NbW3Se4Te4 (Pm) / PBE+D3(BJ) / cell length a: 5.932 Å / unit cell dimension b: 3.420 Å / unit-cell parameter c: 13.21 Å / density ρ: 9.110 g/cm3 / average nearest-neighbour interatomic distance: 2.614 Å / lattice parameter β (conventional cell): 90.02 °
Cs2PNO6 (Pm) / SevenNet-0 (machine-learned potential) / lowest optical phonon frequency at Γ (imaginary shown as negative): 23.63 cm-1
MoZrS4, 2D sheet / MACE-MPA-0 (machine-learned potential) / E_f: -1.0 eV per atom
Mo4Cr2B (Fd-3m) / PBE / theoretical band gap on the k-point mesh, which may exceed the true gap (0 if below 0.1 eV): 0.00 eV
double perovskite Cs2AgInF6 (Fm-3m) / HSE06@PBE / theoretical band gap: 4.1 eV
MoSiC2 (P3m1) / PET-OMat-S (machine-learned potential) / average volume per atom: 12 Å³ per atom
Tl2TeCl6 (Fm-3m), +1% uniaxial strain along [001] / PET-MAD-S 1.6 (machine-learned potential) / average volume per atom: 29 Å³ per atom [expt.: unstrained Tl2TeCl6 (Fm-3m): volume = 28.68 Å³/atom (diffraction)]
Hf2ZrSnO8 (Cmmm) / PBE / hole effective mass (harmonic mean over directions): 1.933 m₀
Pd6GeSi2 (P-6), +3% biaxial strain parallel to (0001) / PBEsol / average volume per atom: 14 Å³ per atom
Cd3ZnS4 (Cmmm) / PBEsol+D3(BJ) (remark: doubtful: it includes the strain energy of another functional's geometry) / E_f: -0.6 eV per atom
RbKAs2F12 (P-1), using the CsKAs2F12 cell parameters / PBEsol / electron band mass: 0.89 m₀
Sr2HfZrO6 (P4/mbm) / LDA / E − E(I4/m ordering): -0.128 meV per atom
Ta3W4Ag (Pm), -0.5% [010] uniaxial strain / PBE / longest W bond length in the first coordination shell: 3.317 Å / avg. transverse strain εT: 0.169 %
ScIn3O6 (R3) / MACE-MPA-0 (machine-learned potential) / Hill shear modulus: 64.80 GPa / Hill-averaged Young's modulus: 170.8 GPa / elastic modulus C11: 265.7 GPa / elastic modulus C12: 134.2 GPa / elastic modulus C13: 103.5 GPa / elastic modulus C33: 210.2 GPa
BN, sheet / non-SCC DFTB+LJ (tight binding) / lowest optical phonon frequency at Γ (imaginary shown as negative): 707.5 cm-1
Ba2ZrRuO6 (Cmmm), on the lattice of Ba2TiRuO6 / PBE (remark: doubtful) / largest local magnetic moment (spin contribution): 0.705 μB
RuCuAl2 (P4/mmm), -3% biaxial strain parallel to (100) / PBE / mean density of states in a window of roughly ±0.2 eV centred on EF: 0.298 states/eV per atom / mean Fermi velocity ⟨vF⟩: 6.621 10⁵ m/s / strain energy per atom: 18.51 meV per atom / mean biaxial stress (tension positive): -7.699 GPa
Ti7NbN8 (C2/m), -1% [100] uniaxial strain / PET-OMAD-S (machine-learned potential) / strain energy per atom: 0.913 meV per atom / applied uniaxial stress (σ > 0 for tension): -3.107 GPa
Pb2ZrTiO6 (P4/mmm) / PBEsol / theoretical band gap: 2.2 eV
Mn5Ga3Al2 (C2/m), no spin / r2SCAN (remark: doubtful: it includes the strain energy of another functional's geometry) / energy relative to the FM-initialized state: 1078 meV per Mn atom
In2AlAs3 (P3m1) / r2SCAN / theoretical band gap: 0.7 eV
3C-SiC (F-43m), +1% biaxial strain in the (001) plane / PW91 / average volume per atom: 11 Å³ per atom [expt.: unstrained SiC (F-43m): volume = 10.35 Å³/atom (diffraction)]
AgIn (P-6m2), +1.5% biaxial strain parallel to (0001) / PET-OMat-S (machine-learned potential) / strain energy per atom: 4.043 meV per atom / mean biaxial stress (tension positive): 1.788 GPa
Co2Cu (P-3m1) / PBEsol / net spin moment: 1.0 μ_B/atom
CdCl2 (R-3m), +3% shear strain between [1-100] and [0001] / LDA / theoretical band gap: 3.1 eV [expt.: unstrained CdCl2 (R-3m): band gap = 6.4 eV (single crystal, near-normal-incidence reflectance)]
zincblende cadmium telluride (F-43m) / PET-OMAD-S (machine-learned potential) / polycrystalline P-wave velocity: 3.183 km/s / polycrystalline shear wave velocity: 1.528 km/s / Debye temperature from elastic constants: 157.5 K [expt.: longitudinal speed of sound = 3.4 km/s (zincblende, 300 K), transverse speed of sound = 1.7 km/s (zincblende, 300 K), Debye temperature = 160 K (zincblende, calorimetric, low-temperature limit)]
SrAu2 (P6/mmm), -1.5% (0001) biaxial strain, out-of-plane dimension fixed / PBE+D3(BJ) / lowest optical phonon frequency at Γ (imaginary shown as negative): 48.62 cm-1
wurtzite ZnO (P63mc) / GW (G0W0@PBE) / theoretical minimum vertical band gap: 2.023 eV [expt.: band gap = 3.35 eV (300 K)]
FePt2Ni (Cmmm) / PBE / net spin moment: 0.0 μ_B/atom
Mn3SnC (Pm-3m) / vdW-DF2 / mean density of states in a window of roughly ±0.2 eV centred on EF: 0.747 states/eV per atom / spin polarization ratio near the Fermi energy: -38.52 % / largest local magnetic moment (spin contribution): 1.050 μB [expt.: ordered moment = 2.3 μB (for Mn, give or take 0.1, the larger of two different Mn moments, at 6 K, by neutron diffraction, on a powder)]
CsPbSnCl5 (Fmmm) / PBE / hole effective mass (harmonic mean over directions): 2.025 m₀
platinum (Fm-3m) / LAK / DOS at the Fermi level: 2.075 states/eV per atom / mean Fermi velocity ⟨vF⟩: 3.818 10⁵ m/s